DFT results

BaSn₃ (0001) (space group #194); r²SCAN; work function 3.5 eV
Sc₂Pt₃Si₂ (space group #55); r²SCAN; bulk modulus 179 GPa
Bi₂ScS₄Br (space group #12); r²SCAN+rVV10; net magnetic moment 0.0 μB/atom
Zr₆C₅ (space group #12); r²SCAN; mean ε2 of the transitions between bands from 800 to 2500 nm 17.9; mean absorption of a small sphere in water from 700 to 1350 nm 7.1 μm² per μm³; mean absorption of a small sphere in water from 400 to 700 nm 14.3 μm² per μm³
pyrite-type CdSe₂ (space group #205); AMSET without the carriers' screening of phonons (r²SCAN's bands fitted to HSE06's, with spin-orbit coupling); mobility of electrons at 300 K by AMSET 34 cm²/(V s); peak power factor with electrons at 300 K by AMSET 11.9 μW/(cm K²); Seebeck coefficient with 10¹⁹ electrons per cm³ at 300 K by AMSET -356 μV/K; peak figure of merit with electrons at 300 K for an assumed lattice 0.29; mobility of electrons at 300 K by AMSET along the second-best axis 34 cm²/(V s); rate at which polar phonons scatter electrons in the pure crystal at 300 K 94.0 per ps
Sr₄Bi₂O (space group #107); strained cells' stresses (r²SCAN+rVV10); longitudinal modulus, as AMSET was given it 75 GPa
Ba₂Hf₇O₁₆ (space group #148); PBE0; calculated least direct gap 6.69 eV; density 9.15 g/cm³; energy above competing phases 39 meV/atom
Ca2RuGe2 (space group C2/m); r²SCAN; phonon-limited resistivity at 300 K along the best direction 40.61 μΩ cm
ordered InSb₀.₅P₀.₅ (space group #160); r²SCAN; shear modulus 26 GPa; Young's modulus 68 GPa
MnGe₂Te₄ (space group #166); r²SCAN; chroma C* 3; lightness L* 71.4; redness a* -1; yellowness b* -2; least plasma energy over polarisations 0.84 eV; ratio of the second-greatest to the greatest of the three principal plasma energies 0.69
Sr₂Sc₂(B₂O₅)(BO₃)₂ (space group #2); r²SCAN; shear modulus 53 GPa; Young's modulus 137 GPa
GaAl4Sb5 (space group Imm2); an independent-particle absorption spectrum (r²SCAN, shifted to HSE06's gap); calculated height of the onset of absorption above the band gap 0.28 eV; birefringence at 589 nm 0.045; refractive index at 589 nm 3.92
MgGaF5 (space group C2/c); r²SCAN; net magnetic moment 0.0 μB/atom
CuInAl₄S₈ (space group #216); r²SCAN; net magnetic moment 0.0 μB/atom
Ru₃Os (20-21) (space group #194); r²SCAN; surface energy 3.3 J/m2
bcc Fe (110); r²SCAN; work function 4.9 eV; vs experimental value: work function 5.12 eV ((110) face)
Ca4ZrN4 (space group P-1); r²SCAN; net magnetic moment 0.0 μB/atom
SiTeS (space group P21/c); phonons at Γ and the response to a field (r²SCAN); static permittivity, as AMSET was given it 6.3; polar phonon's effective energy 46 meV
NiPdGe₂ (space group #11); r²SCAN with the coupling to phonons; Sommerfeld coefficient γ in r2SCAN, with any correction for spin-orbit coupling 4.80 mJ/(mol K²)
MoMn₃B₄ (space group #6); r²SCAN; largest atomic moment 2.60 μB; magnetisation 1.17 T; size of the spin polarisation at Fermi level 11 %; lead of parallel spins over the best other order 79 meV per magnetic atom
Sc₄Bi₃Te (space group #65); r²SCAN+rVV10; volume 26 Å³/atom
Sc₂MoO₆ (space group #136); PBEsol's harmonic phonons; zero-point shift of the gap at a fixed lattice -459 meV; shift of the gap at 300 K at a fixed lattice -500 meV
Mn2O(BO3) (space group P21/c); Boltzmann equation in the hybrid HSE06; share of the lattice thermal conductivity that is tunnelling between modes at 300 K by the Boltzmann equation in HSE06 13.44 %; mean width of the phonons, as a share of their frequency, at 300 K by the Boltzmann equation in HSE06 2.53 %
Cu₂MgV₂O₈ (space group #2); r²SCAN+U; volume 12 Å³/atom; vs experimental value: Cu2MgV2O8 (P21/c): volume 11.92 Å³/atom (diffraction)
Zn₃In₂F₈ (space group #12); r²SCAN; density 4.24 g/cm³; energy above competing phases 42 meV/atom; cohesive energy 3.58 eV/atom
V₃Fe₃C (space group #227); r²SCAN+DMFT at 600 K with a fixed double counting; resistivity's change with a tenth of the assumed scattering rate 38 %; paramagnet's electronic thermal conductivity at 600 K by DMFT 15.3 W/(m K)
Nb2Co (space group I4/mcm), (001) surface, no spin; r²SCAN; surface energy 2.7 J/m2
ZnIn₂Te₄ (space group #10); r²SCAN+rVV10; net magnetic moment 0.0 μB/atom
Hg₂ZnTe₃ (space group #44); r²SCAN+rVV10; shear modulus 16 GPa; Young's modulus 44 GPa
AgGa3P2Se2 (space group P-4m2); r²SCAN; net magnetic moment 0.0 μB/atom
Ag₂PSe₄ (space group #121); r²SCAN, from the Fermi surface; mean plasma frequency 2.14 eV
D03 Ta₃W; r²SCAN; shear modulus 75 GPa; Young's modulus 202 GPa